formula	space group	system	theory	remark	result	lab value
Bi₂FeAlO₆	R3, no. 146	uniaxial strain ∥ [1-100]: +1.2%	HSE	not the ground state; doubtful: the step to a band edge, which was taken from another method's bands, may not hold here	computed VBM–CBM gap 3.1 eV	-
Sc6InN7	R-3m	+3% biaxial strain in the (0001) plane	GGA-PBEsol	-	direction-averaged in-plane stress σip (positive for tension) 12.87 GPa	-
NbTi	Pm-3m, no. 221	-	PET-OMat-S (machine-learned potential)	-	formation energy 0.1 eV per atom	-
NbSeF₂	P4/mmm, no. 123	-	SevenNet-l3i5 (machine-learned potential)	-	VRH shear modulus G 39.90 GPa; VRH-averaged elastic modulus E 105.3 GPa; C11 249.3 GPa; C12 5.97 GPa; C13 15.64 GPa; C33 312.0 GPa	-
CrVO4	Cmmm	-1% uniaxial strain along [001]	GGA-PBE	-	density of states within about 0.2 eV of the Fermi energy 0.355 states/eV per atom; spin polarization P close to the Fermi level 96.34 %; largest on-site spin moment 2.302 μ_B; energy difference ΔE with respect to the unstrained lattice 1.176 meV atom⁻¹; axial stress under uniaxial loading (tensile positive) -3.615 GPa	unstrained CrVO4 (CrVO4 type, Cmcm): ordered moment 2.1 μB (for Cr, neutron diffraction)
tungsten disulfide (WS₂)	P6₃/mmc, no. 194	(0001) biaxial strain, ε = +2%	PBE+D3(BJ)	-	average volume per atom 18 Å³ per atom	unstrained WS2 (P63/mmc): volume 17.68 Å³/atom (diffraction)
ScInCd₂Al₂O₈	Pm, no. 6	at 6 GPa	optB88-vdW	-	computed Eg^dir 1.722 eV	-
K₄CdP₂	R-3m, no. 166	-	revTPSS	-	formation energy -0.3 eV per atom	-